DFT results

dilithium oxide (Fm-3m) by PET-MAD (a learned potential that was trained on r²SCAN), at its own relaxed structure and not DFT's → formation energy per atom -2.0 eV/atom [observed: formation enthalpy = -143.1 kcal/mol (298.15 K)]
B20 RuGe by r2SCAN meta-GGA → formation energy per atom -0.3 eV/atom
tetragonal thallium monoselenide (I4/mcm) by revPBE+D3 → formation energy per atom -0.3 eV/atom [observed: formation enthalpy = -61.3 kJ/mol (298 K)]
zinc-blende CdTe (F-43m) by BEEF-vdW → formation energy per atom -0.5 eV/atom [observed: formation enthalpy = -24.33 kcal/mol, or -0.5275 eV/atom (ZnS type, 298 K)]
β-uranic oxide by r²SCAN+D4 → formation energy per atom -3.2 eV/atom [observed: formation enthalpy = -1220 kJ/mol, or -3.161 eV/atom (β)]
palmierite-type tristrontium phosphate by HSE06 hybrid DFT → formation energy per atom -3.0 eV/atom [observed: formation enthalpy = -4129 kJ/mol (298 K)]
beta-gallium monosulfide by OFR2 → formation energy per atom -0.7 eV/atom [observed: formation enthalpy = -46.4 kcal/mol, or -1.01 eV/atom (298 K, combustion calorimetry)]
Ga3Ce3Ge2O10S3 (P-62c) by B3LYP → formation energy per atom -2.4 eV/atom
KAsSe2 (Cc) by SCAN → formation energy per atom -0.7 eV/atom
calcite calcium carbonate by r2SCAN meta-GGA → formation energy per atom -2.4 eV/atom [observed: formation enthalpy = -1207.6 kJ/mol (298 K)]
CdCl2-type iron dichloride by vdW-DF3-opt2 → formation energy per atom -0.9 eV/atom [observed: formation enthalpy = -341.79 kJ/mol (298.15 K)]
Sn2BaS5 (Pccn) by SCAN → formation energy per atom -1.0 eV/atom
ZnEuGeS4 (Fddd) by DFT (PBEsol) → formation energy per atom -1.0 eV/atom
demicheleite-(Cl) (BiSCl) (Pnma) by revTPSS → formation energy per atom -0.7 eV/atom [observed: formation enthalpy = -0.7169 eV/atom (powder, 298 K, decomposition pressure measurements)]
tetragonal pentatantalum trisilicide by OFR2 → formation energy per atom -0.6 eV/atom [observed: formation enthalpy = -76 kcal/mol (298 K)]
scheelite-type potassium metaperiodate by revPBE+D3 → formation energy per atom -0.7 eV/atom [observed: formation enthalpy = -460.7 kJ/mol (298 K)]
Tl3TaS4 (I-43m) by HSE06 hybrid DFT → formation energy per atom -0.8 eV/atom
trieuropium tetrasulfide (I-43d) by DFT (PBEsol) → formation energy per atom -2.1 eV/atom
K2Te (Fm-3m) by HSE06, corrected for spin-orbit coupling → formation energy per atom -1.1 eV/atom
Rh3Ti (Pm-3m) by vdW-DF-cx → formation energy per atom -0.6 eV/atom
rock-salt lanthanum mononitride (Fm-3m) by vdW-DF-cx → formation energy per atom -1.5 eV/atom [observed: formation enthalpy = -299.4 kJ/mol (298 K)]
OsGe2 (C2/m) by r²SCAN-L → formation energy per atom 0.0 eV/atom
D03-ordered triiron aluminide by MS2 → formation energy per atom -0.1 eV/atom [observed: formation enthalpy = -78 kJ/mol, or -0.202 eV/atom (assessed experimental data)]
half-Heusler SnPtHf by DFT (PBE) → formation energy per atom -1.0 eV/atom